Calculated properties

Te on the Se site in Sb2SSeI2 in Pmc2_1, no. 26 (on 1 of 4 sublattice sites) was studied in PBE+D3(BJ), where its a-axis length equals 4.095 Å, its b lattice parameter equals 10.34 Å, its lattice constant c equals 8.608 Å, its mean distance between the dopant and its 3 nearest neighbours equals 2.906 Å and its lattice volume change on a per-atom basis equals 1.792 %.
CdZnSeTe in P3m1 was studied in PBEsol, where its a-axis length equals 4.282 Å, its lattice constant c equals 7.025 Å, its density equals 5.723 g/cm^3, its average distance from each atom to its closest neighbor equals 2.536 Å and its shortest nearest-neighbor distance equals 2.444 Å.
Within r²SCAN, In6P5As in C222, no. 21 is found to have an a-axis length of 5.940 Å, a b lattice parameter of 17.82 Å and a lattice constant c of 5.940 Å.
Within PBEsol, Ge on the In site (site 1 of 2) in Sc3In2GaN6 in P3m1, no. 156 (on 1 of 6 sublattice sites) is found to have an a-axis length of 3.171 Å, a lattice constant c of 15.42 Å, a mean distance between the dopant and its 6 nearest neighbours of 2.083 Å and a lattice volume change on a per-atom basis of -1.418 %.
Within r²SCAN, Al on the Cd site (next to 2 S and 2 Se) in Cd3SeS2 in Cmc2_1, no. 36 (Al doping level: 5.56%) is found to have an a-axis length of 12.62 Å, a b lattice parameter of 7.299 Å, a lattice constant c of 6.897 Å, a mean distance between the dopant and its 4 nearest neighbours of 2.364 Å and a lattice volume change on a per-atom basis of -0.358 %.
Experiment gives Al (Fm-3m) a = 4.05 Å. fcc Al was studied in r²SCAN, where its a-axis length equals 3.990 Å.
Within r²SCAN, ordered In1.5Al1.5N2As in P3m1, no. 156 is found to have an a-axis length of 3.622 Å and a lattice constant c of 17.73 Å.
N on the O site (next to 2 Hf) in ordered Hf0.5Zr0.5O2 in P-4m2, no. 115 (biaxial ε∥ = -1% on (001), 12.5% N) was studied in PBEsol, where its a-axis length equals 3.533 Å, its lattice constant c equals 5.209 Å, its mean distance between the dopant and its 2 nearest neighbours equals 2.136 Å and its lattice volume change on a per-atom basis equals 0.416 %.
Within PBE, Cd on the Pd site in PdNi in R-3m, no. 166 (Cd doping level: 12.5%) is found to have an a-axis length of 2.706 Å, a lattice constant c of 25.72 Å, a mean distance between the dopant and its 12 nearest neighbours of 2.747 Å and a lattice volume change on a per-atom basis of 1.800 %.
IrNi3Ge2Si2 in Pm was studied in PBEsol, where its a-axis length equals 5.264 Å, its b lattice parameter equals 3.409 Å, its lattice constant c equals 5.839 Å and its ∠(a, c) of the conventional cell equals 90.37 °.
F on the O site (site 1 of 3) in MgSc2GeO6 in P2_1/c, no. 14 (on 1 of 24 sublattice sites) was studied in r²SCAN, where its a-axis length equals 5.049 Å, its b lattice parameter equals 5.328 Å, its lattice constant c equals 9.134 Å, its mean distance between the dopant and its 4 nearest neighbours equals 2.204 Å and its lattice volume change on a per-atom basis equals 2.044 %.
Al2B12CN13 in P1, no. 1 (middle dopant–dopant configuration) was studied in rVV10, where its a-axis length equals 8.525 Å, its b lattice parameter equals 8.588 Å, its lattice constant c equals 8.582 Å and its shortest C···C pair distance d_min equals 3.415 Å.
Measurements on Ta2Ni (I4/mcm) find a = 6.197, c = 4.86 Å (diffraction). CuAl2-type Ta2Ni in I4/mcm was studied in PBE, where its a-axis length equals 6.231 Å, its lattice constant c equals 4.868 Å, its density equals 14.78 g/cm^3, its average distance from each atom to its closest neighbor equals 2.573 Å and its shortest nearest-neighbor distance equals 2.434 Å.
Si substituting for P (site 4 of 5) in In6P5Sb in P1 (1 in 15) was studied in PBEsol, where its a-axis length equals 4.202 Å, its b lattice parameter equals 8.492 Å, its lattice constant c equals 9.514 Å, its mean distance between the dopant and its 4 nearest neighbours equals 2.545 Å and its lattice volume change on a per-atom basis equals 0.176 %.
Within PBE, Cs2SnBr3I3 in Fmm2, no. 42 is found to have an a-axis length of 11.60 Å, a b lattice parameter of 11.72 Å and a lattice constant c of 11.77 Å.
Within PBE, Fe2CoNi in Imm2, no. 44 is found to have an a-axis length of 2.470 Å, a b lattice parameter of 8.288 Å, a lattice constant c of 4.423 Å, a density of 8.413 g/cm^3, an average distance from each atom to its closest neighbor of 2.470 Å and a shortest nearest-neighbor distance of 2.470 Å.
Within PBEsol, ordered Ga0.5Al0.5Sb in R3m, no. 160 is found to have an a-axis length of 4.336 Å and a lattice constant c of 21.25 Å.
Te on the I site (site 1 of 3) in ordered CsMgBr1.5I1.5 in Pm, no. 6 (Te doping level: 16.7%) was studied in PBEsol, where its a-axis length equals 7.879 Å, its b lattice parameter equals 6.780 Å, its lattice constant c equals 7.882 Å, its mean distance between the dopant and its 2 nearest neighbours equals 2.872 Å and its lattice volume change on a per-atom basis equals -1.405 %.
Experimentally, LaTaO4 (Cmc21) has a = 3.946, b = 14.706, c = 5.664 Å (diffraction, on the paper's own axes). Within PBE, orthorhombic LaTaO4 is found to have an a-axis length of 3.972 Å, a b lattice parameter of 14.99 Å, a lattice constant c of 5.665 Å, a density of 7.557 g/cm^3, an average distance from each atom to its closest neighbor of 2.040 Å and a shortest nearest-neighbor distance of 1.926 Å.
Within PBEsol, In substituting for Mo (site 1 of 2) in δ-MoN in P63mc (1 in 16) is found to have an a-axis length of 5.728 Å, a lattice constant c of 5.651 Å, a mean distance between the dopant and its 6 nearest neighbours of 2.293 Å and a lattice volume change on a per-atom basis of 1.766 %.
Mo3WS8 in Imm2 was studied in r2SCAN+D3(BJ), where its a-axis length equals 3.168 Å, its b lattice parameter equals 24.72 Å and its lattice constant c equals 5.489 Å.
P substituting for S (site 3 of 5) in CdHg5S5Se in P3m1 (1 in 15) was studied in PBEsol, where its a-axis length equals 4.178 Å, its lattice constant c equals 20.59 Å, its mean distance between the dopant and its 4 nearest neighbours equals 2.445 Å and its lattice volume change on a per-atom basis equals -0.147 %.
Within PBE, Br on the S site in galena (PbS) (on 1 of 16 sublattice sites) is found to have an a-axis length of 6.039 Å, a mean distance between the dopant and its 6 nearest neighbours of 3.181 Å and a lattice volume change on a per-atom basis of 1.506 %.
O on the N site in Ca2AuN in P2_1/m, no. 11 (on 1 of 8 sublattice sites) was studied in PBEsol, where its a-axis length equals 3.497 Å, its b lattice parameter equals 4.870 Å, its lattice constant c equals 9.088 Å, its mean distance between the dopant and its 6 nearest neighbours equals 2.426 Å and its lattice volume change on a per-atom basis equals -0.681 %.